C18H10Cl2N2 (space group P2_1/c) by r2SCAN+rVV10 → volume 10 Å3/atom; vs experiment: volume = 10.05 Å³/atom (113 K, diffraction)
HfW8Zr3 (space group R3m) by r2SCAN meta-GGA → stiffness matrix element C11 357 GPa, stiffness matrix element C12 163 GPa, stiffness matrix element C13 155 GPa, stiffness matrix element C33 364 GPa, stiffness matrix element C44 89.5 GPa, stiffness matrix element C14 -10.6 GPa
GeNb3O6 (space group P6_3/mcm) by r2SCAN meta-GGA → zz component of the Ge electric-field-gradient tensor in its principal axis system -5.56 ×10²¹ V/m², EFG asymmetry parameter η at the Ge site 0.00, absolute value of the nuclear quadrupole coupling constant of germanium 26.3 MHz, highest Ge NQR frequency 4.39 MHz, zz component of the O electric-field-gradient tensor in its principal axis system 2.71 ×10²¹ V/m², EFG asymmetry parameter η at the O site 0.81
CaMgBi (space group I4/mmm) by r2SCAN+rVV10 → plasma frequency 1.96 eV, Fermi velocity v_F (rms) 4.77 ×10⁵ m/s, figure of merit ρ_0λ 62.9 ×10⁻¹⁶ Ω m², plasma frequency along the direction where it is lowest 1.85 eV, highest plasma frequency ω_p in any direction 2.17 eV, ρλ product along the best axis 53.9 ×10⁻¹⁶ Ω m²
NS3Y3 (space group Pnma) by r2SCAN meta-GGA → electron effective mass m* 0.56 m0
O3Tb2 (space group Ia-3) by r2SCAN meta-GGA → energy separation between the two highest valence bands 0.00 eV
La5Sc4 (space group I4/mmm) by r2SCAN meta-GGA → saturation magnetic polarisation J_s 0.12 T, spin polarisation P(E_F) 6 %
C5H10Cl2O2 (space group Cc) by r2SCAN+rVV10 → electron effective mass for density of states calculations 6.6 m0, effective density of states in the conduction band at 300 K 4.2e+20 cm^-3, E_CB2 − E_CB1 0.00 eV, effective mass of holes 13 m0, hole DOS mass m_dh 16 m0, effective density of states in the valence band at 300 K 1.6e+21 cm^-3
BeSnN2 (space group I-42d) by HSE06 hybrid DFT → calculated minimum direct band gap 2.45 eV, bandgap calculated with spin–orbit coupling (SOC) 2.44 eV, calculated smallest direct gap including spin–orbit coupling (SOC) 2.44 eV
GaInMg2Zn (space group P2_1/m) by r2SCAN meta-GGA → Fermi-level DOS projected onto Zn 3d orbitals (per eV per Zn atom) 0.009, Fermi-level DOS projected onto In 5s orbitals (per eV per In atom) 0.048, Fermi-level DOS projected onto In 5p orbitals (per eV per In atom) 0.53, Fermi-level DOS projected onto Ga 4s orbitals (per eV per Ga atom) 0.057, Fermi-level DOS projected onto Ga 4p orbitals (per eV per Ga atom) 0.48
InRh5Y4 (space group P4/mmm) by r2SCAN meta-GGA → volume 19 Å3/atom
As2Ba3Ca3P4 (space group P-62m) by r2SCAN+rVV10 → stiffness matrix element C11 75.1 GPa, stiffness matrix element C12 30.6 GPa, stiffness matrix element C13 31.4 GPa, stiffness matrix element C33 88.0 GPa, stiffness matrix element C44 30.0 GPa